DFT results

NaLi2Bi3S6 (space group No. 12); PBE; mean Na–neighbor distance (6 nearest neighbors): 2.868 angstrom; mean Li–neighbor distance (6 nearest neighbors): 2.794 angstrom
Li2VO3 (space group No. 9), (010) surface, 12.7 Å thick film; r2SCANh; largest on-site spin moment: 1.307 Bohr magnetons
rhombohedral GeSe (space group R3m), sheet, 5 layers; rev-vdW-DF2; cleavage energy E_cl: 1.00 J m⁻²
2H-WSSe, point defect V(Se)[0], 24-site supercell; HSE06@PBE; calculated largest eigenvalue gap in the neighborhood of the Fermi level: 0.905 eV; calculated highest occupied to lowest unoccupied eigenvalue gap: 0.905 eV; vs experiment: WSSe (P3m1): optical gap = 1.84 eV (film, 1 layer, photoluminescence band centre)
MgCdS2 (space group P3m1), (11-20) surface, 8.2 Å film; PBEsol; electron affinity: 3.88 eV
MgZn2O3 (space group Imm2), (010) surface, 14.7 Å film; PBE; ionization energy: 6.12 eV
CuAu-type copper indium disulfide, point defect Ni(Cu), 1 out of 8; r2SCAN+rVV10; net μ_spin per cell: 1.052 Bohr magnetons; largest on-site spin moment: 0.805 Bohr magnetons
IrCuAl2 (space group Cmme), neutral Cu-on-Ir antisite, 32-atom cell, from the pure elements; MACE-MPA-0 (machine-learned potential); formation energy E_f: 2.03 eV
W2MoSi6 (space group No. 21); PBEsol; volume per atom: 13.3 Å³/atom
Co3NiSi8 (space group I4/mmm), neutral Co interstitial, 24-atom cell; revPBE; electronic density of states near the Fermi level (within about 0.4 eV): 0.244 states/eV per atom
W2SSe3 (space group No. 10), ultrathin sheet, 1L; LDA; calculated lowest direct bandgap: 1.643 eV
In2PAs (space group No. 122), (110) surface, 4.3 Å thick film; optB88-vdW; calculated E_g: 1.74 eV
B2 ScAg (space group Pm-3m), (110) surface, 14.4 Å film; PBEsol; calculated E_g: 0.00 eV
HfSeTe (space group No. 156), ultrathin sheet, 1L; vdW-DF-cx; work function: 4.88 eV
Ge2Si5C (space group No. 25), point defect V(Si)[0] (site 3 of 3), 32-site supercell; PBEsol; electronic density of states near the Fermi level (within about 0.4 eV): 0.195 states/eV per atom
InAlN2 (space group No. 160), (11-20) surface, 9.9 Å thick film; r2SCAN; specific surface energy: 1.56 J m⁻²
orthorhombic magnesium germanium nitride (space group No. 33), (010) surface, 10.0 Å thick film; PBE; ionization energy: 5.46 eV
Ba2LaTaO6 (space group No. 12), (010) surface, 12.1 Å thick film; PBE (remark: doubtful: it includes the strain energy of another functional's geometry); specific surface energy: 1.10 J m⁻²
Ga2Al2P3As (space group No. 8); r2SCAN; cell length a: 12.94 angstrom; cell parameter along the b axis: 3.902 angstrom; cell length c: 6.757 angstrom; volumetric mass density: 3.572 g cm⁻³; mean nearest-neighbor separation: 2.375 angstrom; lattice parameter β (conventional cell): 100.0 °
In3Ga3Se4Te2 (space group No. 8), ultrathin sheet, N = 2 layers; LDA (remark: doubtful); ionization energy: 5.46 eV
Sc2Ta2GaAs (space group No. 22); PBEsol; electronic density of states near the Fermi level (within about 0.4 eV): 0.476 states/eV per atom
Fe3NiB2 (space group Fmm2), (110) surface, 7.0 Å film; MACE-MPA-0 (machine-learned potential); specific surface energy: 2.65 J m⁻²
AlCu (space group No. 187), (11-20) surface, 11.0 Å thick film; PBE (remark: doubtful: it includes the strain energy of another functional's geometry); specific surface energy: 1.08 J m⁻²
rutile titanium(IV) oxide (space group No. 136), point defect Li(i)[0], 24-site supercell; PBEsol; maximum displacement of a host atom from its unrelaxed position: 0.210 angstrom
NbS2I2, ultrathin sheet; PBEsol; ionization energy: 5.42 eV
InGa2P2As (space group Imm2), (010) surface, 4.0 Å film; PBEsol+D3(BJ) (remark: doubtful: it includes the strain energy of another functional's geometry); specific surface energy: 0.84 J m⁻²
WTaSe3Te (space group No. 156); rev-vdW-DF2; cell length a: 3.434 angstrom; cell length c: 13.19 angstrom
In2AlAs2Sb (space group No. 44), (100) surface, 4.4 Å thick film; r2SCAN; mean nearest-neighbor separation: 2.540 angstrom; distance between the top and bottom atomic planes of the slab: 2.899 angstrom; closest atom–atom distance: 2.389 angstrom
Ag2In5 (space group No. 12), (001) surface, 14.2 Å thick film; r2SCAN; work function: 4.06 eV
InAlPSb (space group No. 160), point defect V(In)[0], relative to the pure elements, supercell of 28 atoms; WC (remark: doubtful: it includes the strain energy of another functional's geometry); formation energy E_f: 3.76 eV
lanthanum yttriate (space group No. 156), (11-20) surface, 7.6 Å thick film; LDA; specific surface energy: 1.36 J m⁻²
Pt2Ni (space group No. 164), (0001) surface, 19.4 Å thick film; EAM (force field); specific surface energy: 2.46 J m⁻²